Calculated properties

| crystal | space group | case | method | remark | formation energy [eV per atom] | experiment |
|---|---|---|---|---|---|---|
| tetragonal TiZr2HfO8 | I-42m, No. 121 | - | GGA-PBEsol | - | -3.5 | - |
| ordered GeS1.5Se0.5 | - | 2D slab | r²SCAN | - | -0.2 | - |
| monoclinic SnHfW2Te8 | C2/m, No. 12 | - | GGA-PBE | - | -0.1 | - |
| tetragonal Al3AuGd | I4mm, No. 107 | - | GGA-PBEsol | - | -0.6 | - |
| orthorhombic ZnNiN2Cl2 | Amm2, No. 38 | - | r²SCAN | doubtful: it includes the strain energy of another functional's geometry | 0.2 | - |
| rhombohedral IrLaPb2O6 | R-3, No. 148 | - | TPSS | doubtful: it includes the strain energy of another functional's geometry | -1.5 | - |
| monoclinic Al5Co2Ir3 | C2/m, No. 12 | - | PET-OMat-S (machine-learned potential) | - | -0.8 | - |
| hexagonal ordered Cd0.5Zn0.5 | P-6m2, No. 187 | - | GGA-PBE | - | 0.1 | - |
| InGaN2 | P3m1 | - | GGA-PBEsol | - | -0.2 | - |
| monoclinic NiPtIr2Ge4 | Pm, No. 6 | - | GGA-PBEsol | - | -0.4 | - |
| cubic GaBi3Br3 | Pm-3m, No. 221 | - | PBE+D3(BJ) | doubtful: it includes the strain energy of another functional's geometry | -0.3 | - |
| tetragonal InCuGa2 | P4/mmm, No. 123 | - | GGA-PBEsol | - | 0.1 | - |
| rhombohedral GeS | R3m, No. 160 | - | vdW-DF-C09 | - | -0.5 | GeS (orthorhombic, Pnma): formation enthalpy -69 kJ/mol |
| tetragonal Hf2CaBaO6 | P4/mmm, No. 123 | - | r²SCAN | doubtful | -3.7 | - |
| trigonal Bi5SbTe6 | P3m1, No. 156 | - | RPBE+D3 | doubtful: it includes the strain energy of another functional's geometry | -0.2 | - |
| tetragonal ordered KBr0.5I0.5 | P4/mmm, No. 123 | - | GGA-PBE | - | -1.7 | - |
| tetragonal ordered Si0.5Sn0.5 | I-4m2, No. 119 | - | r²SCAN | - | 0.5 | - |
| wurtzite BP | - | - | LAK | - | -0.5 | BP (F-43m): formation enthalpy -115.5 kJ/mol (298 K, fluorine combustion calorimetry) |
| Ta4MoC5 | R-3m | - | PET-MAD-S 1.6 (machine-learned potential) | - | -0.6 | - |
| orthorhombic Al3PAsSb | Imm2, No. 44 | - | PET-OMat-S (machine-learned potential) | - | -0.4 | - |
| ScAlN2 | Pna21 | - | MACE-MPA-0+D3(BJ) (machine-learned potential) | - | -1.6 | - |
| orthorhombic AlB7N8 | Imm2, No. 44 | - | PBE+D3(BJ) | - | -1.0 | - |
| beta-Sn3N4 | - | - | GGA-PBEsol | - | 0.2 | - |
| orthorhombic ZrSnN2 | Ima2, No. 46 | - | GGA-PBE | doubtful: it includes the strain energy of another functional's geometry | -0.7 | - |